Calculated properties

hexagonal Ti3Pd3GeSi2 [#189] (under an applied pressure of 12 GPa) was studied in GGA-PBEsol, where its density of states within about 0.2 eV of the Fermi energy equals 0.502 states/eV per atom. orthorhombic CsInCl2 [#63] was studied in GGA-PBE, where its mass density equals 3.489 g/cm3, its avg. NN distance rNN equals 3.171 Å, its lattice constant a equals 4.423 Å, its lattice parameter b equals 22.10 Å, its lattice parameter c equals 6.205 Å and its average nearest-neighbor distance at the 5-coordinate In site equals 3.141 Å. rhombohedral GdGa2AlO6 [#146] (-1.5% axial strain in the [0001] direction) was studied in GGA-PBEsol, where its largest single-site spin moment (m_max) equals 6.780 Bohr magnetons, its E_strained − E_unstrained equals 1.778 meV atom⁻¹ and its longitudinal stress in uniaxial tension (+) or compression (−) equals -3.354 GPa. Within LAK, PbGeSSe [Pmc21] (-1.5% biaxial strain in the (010) plane) (remark: doubtful: it relaxed to a cell whose proportions differ from the given one's by over 8%) is found to have a conduction-band effective mass of 0.85 mₑ. trigonal ordered Sn0.25Ge0.25Si0.5S2 [#143] was studied in PBE0@PBE, where its calculated Eg (direct) equals 2.804 eV. Within GGA-PBE, rhombohedral Li16Sb2N8O [#148] is found to have a ΔHf of -0.6 eV/atom. rhombohedral Ti5C2N3 [#166] (+2% equibiaxial strain in (0001), other strain components zero) was studied in MACE-MPA-0 (machine-learned potential), where its E_strained − E_unstrained equals 14.99 meV atom⁻¹ and its half-trace of the in-plane stress tensor (compression negative) equals 11.71 GPa. When unstrained ZnO (phase not stated) is measured, the band gap is 3.37 eV (direct, bulk, approximate). body-centered tetragonal zinc oxide (-1.5% axial strain in the [100] direction) was studied in HSE06@PBE, where its calculated bandgap energy equals 2.6 eV. tetragonal ordered LaScSn0.5Si0.5 [#107] was studied in PET-OMAD-S (machine-learned potential), where its compression modulus equals 61 GPa. spinel CdY2Se4 (under +0.75% shear between [110] and [001]) was studied in GLLB-SC, where its calculated Eg (direct) equals 1.644 eV. Experimentally, Li2RhAl (F-43m) has a = 6.011 Å (diffraction). Within GGA-PBEsol, cubic Li2RhAl [#216] is found to have a mass density of 4.568 g/cm3, an avg. NN distance rNN of 2.570 Å, a lattice constant a of 5.935 Å and an average nearest-neighbor distance at the 8-coordinate Al site of 2.570 Å. Within r²SCAN+D3(BJ), tetragonal Sn5MgO6 [#99] is found to have a conduction-band effective mass of 0.37 mₑ. Within PET-MAD-S 1.6 (machine-learned potential), RbY2CuS4 [Cmcm] is found to have a Voigt–Reuss–Hill shear modulus of 35.63 GPa and an E_Hill of 88.40 GPa. orthorhombic Fe3Co2Ni7 [#25] (biaxial ε∥ = +1.2%, (001) plane) was studied in GGA-PBEsol, where its calculated bandgap energy equals 0.0 eV. cubic boron nitride (-2.4% axial strain in the [110] direction) was studied in MACE-MPA-0+D3(BJ) (machine-learned potential), where its E_strained − E_unstrained equals 7.454 meV atom⁻¹ and its longitudinal stress in uniaxial tension (+) or compression (−) equals -17.05 GPa. Within GFN1-xTB (tight binding), trigonal GeSi5C5Sn [#156] is found to have a density of states within about 0.4 eV of the Fermi energy of 0.076 states/eV per atom.